Calculated properties

Mo5W (space group C2/m); LAK; V/N 16.3 Å^3/atom
AlHN2V (space group P-6m2), +1% (0001) biaxial strain; DFT-PBEsol; magnetic moment 0.14 μB per atom
As2Nb (space group I4/mmm); vdW-DF; V/N 18.4 Å^3/atom; vs experiment: As2Nb (C2/m): volume = 18.01 Å³/atom (295 K, diffraction)
antifluorite Na2S (space group Fm-3m), -0.5% (001) biaxial strain; PET-OMat-S+D3(BJ) (machine-learned potential); strain energy 0.218 meV per atom; half-trace of the in-plane stress tensor (compression negative) -0.307 GPa
BaO9Sr2Ti3 (space group P-3m1); DFT-PBEsol; heat of formation -3.27 eV per atom
Al3CoNiRh (space group P4mm); BLYP (remark: doubtful: it includes the strain energy of another functional's geometry); heat of formation -0.70 eV per atom
InCuO (space group Cmme), at 15 GPa; LAK; electronic DOS in a window of about ±0.4 eV centered on the Fermi energy 0.241 states/eV per atom
BiSbSe2Te (space group R3m); DFT (LDA); elastic stiffness constant C33 60.34 GPa; elastic stiffness constant C44 39.02 GPa; Poisson's ratio from the Hill-averaged bulk and shear moduli 0.248
GaInN2 (space group P3m1), +0.5% uniaxial deformation along [0001]; revPBE; theoretical minimum vertical band gap 0.297 eV; vs experiment: In0.5Ga0.5N (alloy, wurtzite, P63mc): band gap = 1.75 eV (film, 295 K, optical absorption)
delta-MoN (space group P63mc), -2.4% biaxial strain in the (0001) plane; DFT-PBE; unit-cell edge length a 5.612 Å; unit-cell parameter c 5.751 Å; mass density 9.313 g/cm^3; mean NN distance 2.138 Å; minimum distance from N to its nearest neighbors 2.121 Å; distance from N to its farthest first-shell neighbor 2.214 Å; vs experiment: unstrained MoN (hexagonal): density = 9.18 g/cm³ (theoretical density); unstrained MoN (hexagonal, N superlattice, P63mc): a = 5.725, c = 5.608 Å
Li6NBr3 (space group I4/m), -1.5% uniaxial strain along [100]; DFT-PBE; average electron effective mass 0.35 mₑ
SnGeSi2O8 (space group P2/m), +1% uniaxial strain along [010]; DFT-PBE; static k value 13.5
PtBiSb (space group R3), -0.5% biaxial strain in the (0001) plane; DFT-PBEsol; V/N 23.8 Å^3/atom
HfN2Ti (space group P-6m2), +1% uniaxial deformation along [1-100]; CHGNet 0.3.0 (machine-learned potential); V/N 10.7 Å^3/atom
O6Sc3Y (space group R3), +2.4% uniaxial deformation along [0001]; DFT-PBEsol; unit-cell edge length a 5.460 Å; unit-cell parameter c 14.79 Å; mass density 4.170 g/cm^3; mean NN distance 2.101 Å; minimum distance from Y to its nearest neighbors 2.180 Å; distance from Y to its farthest first-shell neighbor 2.409 Å
Ge5Ni3Sc2 (space group Ibam); DFT-PBE; unit-cell edge length a 9.618 Å; b-axis lattice constant 11.33 Å; unit-cell parameter c 5.790 Å
beta-MoSi2 (space group P6222); PET-OMat-S (machine-learned potential) (remark: without LO-TO splitting); ω_max(Γ) 411 1/cm; vs experiment: MoSi2 (I4/mmm): highest zone-centre phonon = 440 cm⁻¹ (Raman scattering)
Ni3PdSi4 (space group Pm), +3.6% uniaxial deformation along [001]; DFT-r2SCAN; unit-cell edge length a 5.267 Å; b-axis lattice constant 3.260 Å; unit-cell parameter c 5.962 Å; mass density 6.406 g/cm^3; mean NN distance 2.314 Å; minimum distance from Ni to its nearest neighbors 2.248 Å
HfO4V (space group Pc); DFT-PBEsol; maximum atom-resolved spin moment 0.987 Bohr magnetons
BiGaNi2 (space group Pmn21), +0.8% (001) biaxial strain; revPBE; electronic DOS in a window of about ±0.2 eV centered on the Fermi energy 0.608 states/eV per atom
HfTa2C3 (space group I4/mmm); DFT-PBEsol; electronic DOS in a window of about ±0.2 eV centered on the Fermi energy 0.292 states/eV per atom
C2Ge2Si3Sn (space group P3m1); rVV10; V/N 16.7 Å^3/atom
C2SiZr (space group Cm), 3 GPa; PET-OMat-S (machine-learned potential); V/N 12.1 Å^3/atom
CoNiO2 (space group R-3m), lattice parameters set to PtCoO2 values; LAK; mean Fermi speed 1.758 10⁵ m/s; maximum atom-resolved spin moment 2.973 Bohr magnetons